Computed values

compound, symmetry, case, theory, V/N [Å³/atom], lab value
BaTiSb2, "I4/mmm, #139", -, SevenNet-l3i5 (machine-learned potential), 31, -
WTaS4, "P2_1/m, #11", at p = 6 GPa, r2SCAN+rVV10, 18, -
GeBiSbSe4, "R3m, #160", -, rev-vdW-DF2, 26, -
K2AgCoF6, Fm-3m, -, DFT-PBE, 16, -
α-quartz silica, -, -, Vashishta (force field), 13, volume = 12.57 Å³/atom (diffraction)
MoPtNi, Imm2, -, MACE-MPA-0 (machine-learned potential), 14, -
hafnium silicon telluride, "P4/nmm, #129", uniaxial strain ∥ [110]: +1.5%, PBE+D3(BJ), 21, unstrained HfSiTe (P4/nmm): volume = 21.84 Å³/atom (diffraction)
In2AuGaP4, "Pmm2, #25", under biaxial strain of -1.2% in the (100) plane, DFT-PBEsol, 22, -